formula, symmetry, system, method, remark, result, experiment
ZnCoF4, Cmmm, -, mBJ, -, electron effective mass 0.59 m0, -
4H-silicon carbide, -, P63mc symmetry prior to optimization, LDA, doubtful: it includes the strain energy of another functional's geometry, E − E(P3m1) -1.10 meV per atom, -
MgAl2ZrO6, "P4/mmm, No. 123", -, PBEsol, -, calculated E_g^dir 2.659 eV, -
ordered Hf0.5Zr0.5NbN2, "Pmm2, No. 25", (001)-plane biaxial strain: -2%, PBEsol, -, V/N 11 A^3/atom, -
Au2GaAl3, Pmmm, at 3 GPa, PET-OMAD-S (machine-learned potential), -, V/N 18 A^3/atom, -
orthorhombic perovskite rubidium niobate, -, +2.4% uniaxial deformation along [001], rev-vdW-DF2, -, V/N 14 A^3/atom, "unstrained RbNbO3 (Amm2): volume = 13.63 Å³/atom (300 K, diffraction)"
Ge2SiC, "Pmm2, No. 25", -, PBEsol, -, longest Si bond length in the first coordination shell 2.343 angstrom, -
titanium orthosilicate (TiSiO4), "P-6m2, No. 187", -, LDA, doubtful, directionally averaged hole effective mass (harmonic mean) 1.666 m0, -
LiScN2I2, "P2_1/c, No. 14", -, optB88-vdW, -, density of electronic states g(E) within roughly 0.4 eV on either side of the Fermi level 0.340 states/eV per atom, -
CrSb3Fe2O9, "C2/m, No. 12", -, PBE+U, -, length of lattice vector a 18.09 angstrom; b-axis length 7.711 angstrom; lattice constant c 5.783 angstrom; lattice parameter β (conventional cell) 107.3 °, -
wurtzite zinc telluride, "P6_3mc, No. 186", -2% uniaxial deformation along [0001], PBE, -, calculated E_g^dir 1.395 eV, "ZnTe (P63mc): band gap = 2.3 eV (nanostructure, micro-photoluminescence of single nanowires at room temperature)"
PbAs2O6, P-31m, -, LDA, doubtful: it includes the strain energy of another functional's geometry, E_form -1.5 eV per atom, -
Pt5SSe6Te3, P3m1, +0.5% biaxial strain in the (0001) plane, r2SCAN+D3(BJ), -, density of electronic states g(E) within roughly 0.4 eV on either side of the Fermi level 0.320 states/eV per atom; ΔE vs. the undeformed cell 0.614 meV per atom; mean in-plane stress σ_∥ (positive = tensile) 0.674 GPa, -
nickel arsenide (NiAs), "Fm-3m, No. 225", -, PBEsol, doubtful, avg. Fermi velocity v_F 7.844 10⁵ m/s, -
Bi3InS3Se3, "R3m, No. 160", (001)-plane biaxial strain: -2%, r2SCAN+D4, -, calculated electronic band gap 0.9 eV, -
Zn3In2S6, P3m1, -, rev-vdW-DF2, -, V/N 22 A^3/atom, volume = 22.29 Å³/atom (diffraction)